CoLi$_{5}$Cl$_{8}$ (Immm), element: Co by PBEsol+U+V → mean linear-response U 5.47 eV, mean linear-response V (metal–ligand) -0.01 eV, d-state share of the valence band edge calculated with PBEsol+U+V 1 %
Ti$_{4}$N$_{5}$ (Cmcm) by DFT (r2SCAN) → calculated density 4.94 g cm⁻³, decomposition energy (negative if stable) 25 meV per atom, cohesive energy E$_{c}$ 6.45 eV/atom, total DOS at the Fermi energy 0.24 per eV per atom
Hg$_{2}$CuCsSe$_{3}$ (P4$_{2}$/mmc) by hybrid DFT (HSE06) → calculated density 6.75 g cm⁻³, decomposition energy (negative if stable) 36 meV per atom
Ni$_{5}$Ta$_{4}$Ge$_{5}$ (I$\bar{4}$) by r²SCAN+rVV10 → computed electronic band gap 0.89 eV
Co2Be3Si (I4/mmm) by DFT (r2SCAN) → V/N 9.0 Å³ per atom
ZrNCl (R-3m) by r²SCAN+D3 → V/N 17.3 Å³ per atom; vs measured: volume 17.29 Å³/atom (diffraction)
Lu2HfH2O4 (Imm2) by DFT (r2SCAN) → computed electronic band gap 3.84 eV
Mn$_{3}$K$_{2}$S$_{4}$ (P2/c) by DFT-PBE → site magnetic moment (max.) 3.73 μB, μ_0M_s 0.00 T, energetic preference for ferromagnetism over the lowest-lying alternative ordering -525 meV per magnetic atom